Bi1 Lu1 O6 Sc2 [P4/mmm, no. 123]
functional: MACE-MPA-0 (machine-learned potential)
volume: 13.1 Å³ per atom

Co1 Rh1 [R-3m, no. 166], 8 GPa
functional: DFT-PBEsol
volume: 11.9 Å³ per atom

phenacite-type Ge3N4, uniaxial [0001] strain of -1%
functional: DFT-PBE
volume: 12.6 Å³ per atom

Co1 Ni1 Si3 V1 [R3m, no. 160], uniaxial [0001] strain of +1.2%
functional: DFT-r2SCAN
volume: 13.0 Å³ per atom

dhcp Pd [P63/mmc, no. 194]
functional: DFT (LDA)
volume: 14.1 Å³ per atom
experiment: Pd (Fm-3m): volume = 14.75 Å³/atom (diffraction)

C1 N1 Ti2 [R-3m, no. 166], uniaxial [0001] strain of +1.6%
functional: GFN1-xTB (tight binding)
volume: 9.6 Å³ per atom

Mo3C2Si [P63/mmc]
functional: DFT-r2SCAN
volume: 12.0 Å³ per atom

Au1 Cu1 Sn2 [Pnnm, no. 58]
functional: DFT-r2SCAN
volume: 20.9 Å³ per atom

W2Mo2S5Te3 [Cm], -1.5% biaxial strain in the (010) plane
functional: PBE+D3(BJ)
volume: 20.3 Å³ per atom

C1 Mo1 Ti1 [P3m1, no. 156], (10-10) plane strained biaxially by +2.4%
functional: PET-OMat-S (machine-learned potential)
remark: doubtful: the cells may differ in a second way, such as a distortion that only some of them made, so their differences needn't come from the stated change
volume: 13.0 Å³ per atom

PbHg5SeTe5 [P3m1]
functional: DFT-PBE
volume: 37.6 Å³ per atom

TiVO4 [I-4m2]
functional: DFT (LDA)
volume: 10.6 Å³ per atom

Ga1 In1 Sc2 Se6 [R3, no. 146], (0001) plane strained biaxially by +2%
functional: SevenNet-0 (machine-learned potential)
volume: 25.1 Å³ per atom

trigonal Te [P3121]
functional: DFT-PBEsol
volume: 32.5 Å³ per atom
experiment: volume = 34.00 Å³/atom (diffraction)

Hf2CAs [R-3m]
functional: DFT (LDA)
volume: 15.2 Å³ per atom

Nb2CN [P4/mmm]
functional: DFT-PBEsol
volume: 10.7 Å³ per atom